Calculated properties

## CuNiSi4 (R-3m, #166)
DFT (r2SCAN) results
remark: without LO-TO splitting
highest-frequency Γ mode without LO–TO splitting: 360 cm-1

## ZrInAl2 (I-4m2)
hybrid DFT (HSE06) results
remark: without LO-TO splitting
highest-frequency Γ mode without LO–TO splitting: 312 cm-1

## ZrSnS2Se2 (Pm)
rVV10 results
remark: without LO-TO splitting
highest-frequency Γ mode without LO–TO splitting: 310 cm-1

## rock salt cadmium sulfide, uniaxial strain ∥ [001]: +3%
hybrid DFT (HSE06) results
remark: without LO-TO splitting
highest-frequency Γ mode without LO–TO splitting: 146 cm-1
measured: CdS (F-43m): highest zone-centre phonon = 246 cm⁻¹ (film, 4.1 nm, 100 K, in situ resonant Raman)

## boron monoselenide (BSe) (Fmm2, #42)
rVV10 results
remark: without LO-TO splitting
highest-frequency Γ mode without LO–TO splitting: 974 cm-1

## Ti3Cu2Al3 (P3m1, #156)
DFT-PBEsol results
remark: without LO-TO splitting
highest-frequency Γ mode without LO–TO splitting: 341 cm-1

## Y4S3O4 (Amm2, #38)
SevenNet-0+D3(BJ) (machine-learned potential) results
remark: without LO-TO splitting
highest-frequency Γ mode without LO–TO splitting: 554 cm-1

## GdCuMnGe2 (I-4m2, #119), -3.6% equibiaxial strain in (100)
HISS results
remark: without LO-TO splitting
highest-frequency Γ mode without LO–TO splitting: 290 cm-1

## Cu2ZnSnS3Se (P1, #1), +2% strain along the [010] axis, no transverse cell relaxation
DFT (r2SCAN) results
remark: without LO-TO splitting
highest-frequency Γ mode without LO–TO splitting: 323 cm-1

## LiBiCl6 (P312)
vdW-DF3-opt1 results
remark: without LO-TO splitting
highest-frequency Γ mode without LO–TO splitting: 254 cm-1

## Sc2SiSe (R-3m)
DFT (LDA) results
remark: without LO-TO splitting
highest-frequency Γ mode without LO–TO splitting: 367 cm-1

## CsLuInF7 (Amm2, #38)
DFT-PBEsol results
remark: without LO-TO splitting
highest-frequency Γ mode without LO–TO splitting: 495 cm-1